Calculated properties

Zn₄BeS₃Se₂ [R3m] was studied in HSE06, where its calculated band gap equals 2.80 eV.

Li2TlI3 [P-4m2] was studied in PBE0, where its calculated band gap equals 4.33 eV.

PNSe [P3₂] was studied in LDA, where its calculated band gap equals 1.62 eV.

K2SBr6 [Fm-3m] (on the lattice of K2SCl6) was studied in HSE06, where its calculated band gap equals 1.76 eV.

Zn₃Cd₃S₄Se₂ [P3m1] was studied in HSE06, where its calculated band gap equals 2.22 eV.

RuLaGe [P6₃/mmc] was studied in LDA, where its calculated band gap equals 0.00 eV.

Within MN12-SX, Zr₂TaSi₃C₆ [P3m1] is found to have a calculated band gap of 0.00 eV.

MgCdS₂ [Pmn2₁] (+2.4% uniaxial strain along [001], other dimensions held) was studied in HSE06, where its calculated band gap equals 2.90 eV.

Within HSE06, AlPd₆Ta [P4/mmm] is found to have a calculated band gap of 0.00 eV.

Within HSE06, CaSr₃S₃O [Amm2] is found to have a calculated band gap of 3.69 eV.

2H-WS2 [P63/mmc] (-4.5% uniaxial strain along [1-100]) was studied in HSE06+D3(BJ), where its calculated band gap equals 1.63 eV. When WS2 (layered van der Waals crystal, P63/mmc) is measured, the band gap is 1.4 eV (300 K, ionic liquid-gated ambipolar transistor transfer curves).

BiGa₃Se₄Te₂ [Cm] was studied in rVV10, where its calculated band gap equals 0.00 eV.

AuAg2In [Pmmm] was studied in OFR2, where its calculated band gap equals 0.00 eV.

In4AlGaN4Sb2 [P1] was studied in M06-SX, where its calculated band gap equals 0.00 eV.

Within HSE06, Ti2PtN [R-3m] is found to have a calculated band gap of 0.00 eV.

Within HSE06, InGa₂AsBi₂ [I-4m2] (on the lattice of InGa2AsSb2) is found to have a calculated band gap of 0.00 eV.